Calculations on tetragonal Sc$_{3}$ZrAs$_{2}$ (No. 115) (in the unit cell of Sc$_{3}$ZrSb$_{2}$) with HSEsol+SOC yield a density of states within about 0.2 eV of the Fermi energy of 0.568 states/eV per atom.

With GGA-PBEsol, we obtain for cubic double perovskite strontium aluminum niobate a volume per atom of 11.7 A^3/atom.

With r²SCAN, we obtain for tetragonal Ti$_{6}$In$_{2}$N (No. 123) a density of states within about 0.2 eV of the Fermi energy of 1.122 states/eV per atom.

Calculations on GaBNSb (P3m1) with HISS yield a density of states within about 0.2 eV of the Fermi energy of 0.078 states/eV per atom.

With MACE-MPA-0 (machine-learned potential), we obtain for HfZrTiTeO5 (P1) (remark: doubtful: it includes the strain energy of another functional's geometry) an E$_{form}$ of -2.84 eV per atom.

Calculations on monoclinic mercury(I) nitrite (No. 14) (at 1.5 GPa) with PET-MAD-S 1.6+D3(BJ) (machine-learned potential) yield a lowest optical phonon frequency at Γ (imaginary shown as negative) of 33.29 cm⁻¹.

As measured, Fe2B (I4/mcm) has an ordered moment of 1.9 μB (tetragonal CuAl2-type, for Fe). With r²SCAN, we obtain for tetragonal iron hemiboride (No. 140) a density of states within about 0.2 eV of the Fermi energy of 0.467 states/eV per atom, a degree of spin polarisation around E$_{F}$ of -51.66 % and a highest spin moment of any atom of 2.491 μB.

With HSE, we obtain for tetragonal HfTiZnIn (No. 99) a density of states within about 0.2 eV of the Fermi energy of 0.794 states/eV per atom and an average electron speed at the Fermi level of 3.096 10⁵ m/s.

With HSE, we obtain for cubic NiSnSb (No. 216) a density of states within about 0.2 eV of the Fermi energy of 0.494 states/eV per atom and an average electron speed at the Fermi level of 8.465 10⁵ m/s.

Calculations on Mg2Sc3Cu (P4/mmm) with r²SCAN yield a (ρλ)_c of 25.17 10⁻¹⁶ Ω m².

Calculations on tetragonal AgIn$_{3}$As$_{2}$Se$_{2}$ (No. 115) with DFT-LDA yield an E$_{form}$ of -0.28 eV per atom.

Calculations on tetragonal GaAl$_{4}$N$_{5}$ (No. 87) (uniaxial [001] strain of +1.5%, laterally clamped) with WC yield a theoretical lowest direct bandgap of 3.567 eV.

With r2SCAN+D3(BJ), we obtain for alpha-Bi$_{2}$SeO$_{5}$ (No. 39) (remark: without LO-TO splitting) a highest phonon wavenumber at q = 0 (without LO–TO splitting) of 819 cm⁻¹.

Calculations on trigonal ScInAlN$_{3}$ (No. 156) with HSE yield a theoretical lowest direct bandgap of 3.497 eV.

With HSE, we obtain for Ga2Al2N3As (Pmm2) a volume per atom of 13.2 A^3/atom.

With GGA-PBEsol, we obtain for alpha′-Ag$_{3}$In a density of states within about 0.2 eV of the Fermi energy of 0.295 states/eV per atom and an average electron speed at the Fermi level of 12.23 10⁵ m/s.

Calculations on tetragonal NdRuSi$_{3}$ (No. 107) with PBEsol+SOC yield a theoretical VBM–CBM gap of 0.00 eV.

Calculations on rhombohedral NbCo$_{3}$Si$_{4}$ (No. 146) with HSE yield an E$_{form}$ of -0.12 eV per atom.

Calculations on orthorhombic Zn$_{4}$AlGa$_{3}$O$_{10}$ (No. 42) with r²SCAN yield a volume per atom of 10.5 A^3/atom.

Calculations on Ga6P2As3Sb (P-4m2) with HISS yield a theoretical VBM–CBM gap of 1.71 eV.

Calculations on hexagonal HfPtSi (No. 189) with PET-OMAD-S (machine-learned potential) yield a G$_{Hill}$ of 74.90 GPa, an E$_{VRH}$ of 197.6 GPa, a relative energy vs. the Pnma polymorph of 68.10 meV atom⁻¹, a polycrystalline Poisson's ratio ν (Hill average) of 0.319, a longitudinal wave velocity of the polycrystalline aggregate of 4.484 km s⁻¹ and a polycrystalline transverse sound velocity of 2.312 km s⁻¹.

With r²SCAN, we obtain for tetragonal magnesium selenide (No. 136) a lowest optical phonon frequency at Γ (imaginary shown as negative) of 27.14 cm⁻¹, an orientation-averaged phonon thermal conductivity at 300 K of 10.13 W/m-K, a κ$_{L}$ perpendicular to c at 300 K of 9.071 W/m-K, a lattice thermal conductivity parallel to c (300 K) of 12.26 W/m-K and a κ$_{l}$,avg (300 K, no isotope scattering) of 10.63 W/m-K.

With r²SCAN, we obtain for tetragonal TaRu$_{2}$Al (No. 119) a theoretical VBM–CBM gap of 0.00 eV.

Calculations on HfPb2SiO8 (I-4m2) with GGA-PBEsol yield an elastic stiffness constant C$_{44}$ of -3.87 GPa.

Experiment gives SrF2 (cubic, Fm-3m) a formation enthalpy of -1217.1 kJ/mol (298 K). Calculations on Ni2In-type strontium difluoride (No. 194) with r²SCAN yield an E$_{form}$ of -4.12 eV per atom.

As measured, GaP0.5As0.5 (alloy, F-43m) has a smallest direct gap of 2.04 eV (polycrystal, 1e+17 carriers per cm³, 300 K, electroreflectance). With revTPSS, we obtain for CuPt-ordered Ga$_{2}$AsP (No. 160) a theoretical lowest direct bandgap of 1.144 eV.

With r²SCAN, we obtain for Cs3Cl2I (P-3m1) (remark: without LO-TO splitting) a highest phonon wavenumber at q = 0 (without LO–TO splitting) of 131 cm⁻¹.

With GGA-PBEsol, we obtain for tetragonal MgCdSi$_{2}$Sb$_{4}$ (No. 82) a volume per atom of 29.8 A^3/atom.

Calculations on GaAlAs2 (Cm) with GGA-PBEsol yield a lowest optical phonon frequency at Γ (imaginary shown as negative) of 58.45 cm⁻¹.

With vdW-DF-cx, we obtain for tetragonal YCo$_{2}$P$_{2}$ (No. 139) ((100) biaxial strain, ε$_{∥}$ = -2.4%, ε$_{⊥}$ = 0) a magnetic moment of 0.24 μB/atom.

With GW (G₀W₀@HSE06), we obtain for rhombohedral InGa$_{2}$BP$_{4}$ (No. 160) a theoretical VBM–CBM gap of 1.09 eV.

Experiment gives Al4C3 (R-3m) a highest zone-centre phonon of 864.4 cm⁻¹ (powder, Raman). With GGA-PBEsol, we obtain for rhombohedral tetraaluminium tricarbide (No. 166) (remark: without LO-TO splitting) a highest phonon wavenumber at q = 0 (without LO–TO splitting) of 858 cm⁻¹.